AlCuRb₄Te₄ (space group I222, #23) by HSE06 -> theoretical minimum vertical gap between the valence and conduction bands 2.78 eV
AgAuBr₄ (space group P1̄, #2) by HSEsol -> theoretical minimum vertical gap between the valence and conduction bands 1.72 eV, crystallographic density D_x 5.65 g/cc
PbBiO₂Br (lead bismuth oxybromide) (space group Cmcm, #63) by HSE06 -> theoretical minimum vertical gap between the valence and conduction bands 3.06 eV; vs measured: PbBiO2Br (I4/mmm): band gap = 2.47 eV
CdCl2-type NiCl2 (space group R-3m) by r²SCAN+U+rVV10 -> theoretical minimum vertical gap between the valence and conduction bands 3.31 eV; vs measured: band gap = 4.7 eV
Cs₂F₆HgPd (space group I4/mmm, #139) by HSE06 -> theoretical minimum vertical gap between the valence and conduction bands 3.03 eV
B₂HNO₂ (space group Cc, #9) by HSE06 -> theoretical minimum vertical gap between the valence and conduction bands 9.77 eV, crystallographic density D_x 2.99 g/cc, energy relative to competing phases 58 meV per atom
BaTiS₃ (barium titanium sulfide) (space group R3̄m, #166) by HSE06 -> theoretical minimum vertical gap between the valence and conduction bands 0.46 eV; vs measured: BaTiS3 (hexagonal, P63cm): band gap = 0.3 eV (approximate value)
CsHg4Cl5 (space group Cm) by HSE06 -> theoretical minimum vertical gap between the valence and conduction bands 3.51 eV
Ga₂Ge₃Ru₃ (space group P1̄, #2) by HSE06 -> theoretical minimum vertical gap between the valence and conduction bands 0.33 eV
Ba₄I₅Sb (space group Cmmm, #65) by HSE06 -> theoretical minimum vertical gap between the valence and conduction bands 1.59 eV
GdH₂NO₅ (space group P2₁, #4) by r²SCAN+rVV10 -> theoretical minimum vertical gap between the valence and conduction bands 4.11 eV
BrCl₅V₃ (space group Cm, #8) by HSE06 -> theoretical minimum vertical gap between the valence and conduction bands 3.71 eV
F₆MgTh (space group R3̄, #148) by HSE06 -> theoretical minimum vertical gap between the valence and conduction bands 9.62 eV
CsPF₆ (cesium hexafluorophosphate) (space group R3̄m, #166) by r²SCAN+rVV10 -> theoretical minimum vertical gap between the valence and conduction bands 8.46 eV
Li₂S₄SiSr (space group I4̄2m, #121) by HSE06 -> theoretical minimum vertical gap between the valence and conduction bands 3.78 eV; vs measured: band gap = 3.94 eV (powder, 295 K, diffuse reflectance)
O₄SbTa (space group C2/c, #15) by HSE06 -> theoretical minimum vertical gap between the valence and conduction bands 3.55 eV; vs measured: O4SbTa (Pna21): band gap = 3.7 eV (powder, diffuse reflectance)
BiCl₆Cs₂Cu (space group P6₃mc, #186) by HSE06 -> theoretical minimum vertical gap between the valence and conduction bands 3.42 eV
zircon (ZrSiO₄) by HSE06 -> theoretical minimum vertical gap between the valence and conduction bands 6.73 eV
Cs₂SiF₆ (cesium fluorosilicate) (space group Fm3̄m, #225) by PBE -> theoretical minimum vertical gap between the valence and conduction bands 6.86 eV
CaH₆KLa (space group P6̄, #174) by HSE06 -> theoretical minimum vertical gap between the valence and conduction bands 4.35 eV
Li₃PS₄ (lithium orthothiophosphate) (space group I4̄2m, #121) by HSE06 -> theoretical minimum vertical gap between the valence and conduction bands 4.03 eV
BaPtF6 (space group R-3) by r²SCAN+rVV10 -> theoretical minimum vertical gap between the valence and conduction bands 3.27 eV
scacchite (MnCl2) (space group R-3m) by r²SCAN+rVV10 -> theoretical minimum vertical gap between the valence and conduction bands 3.25 eV
IrMnO₆Sr₂ (space group Cmc2₁, #36) by r2SCAN -> theoretical minimum vertical gap between the valence and conduction bands 0.13 eV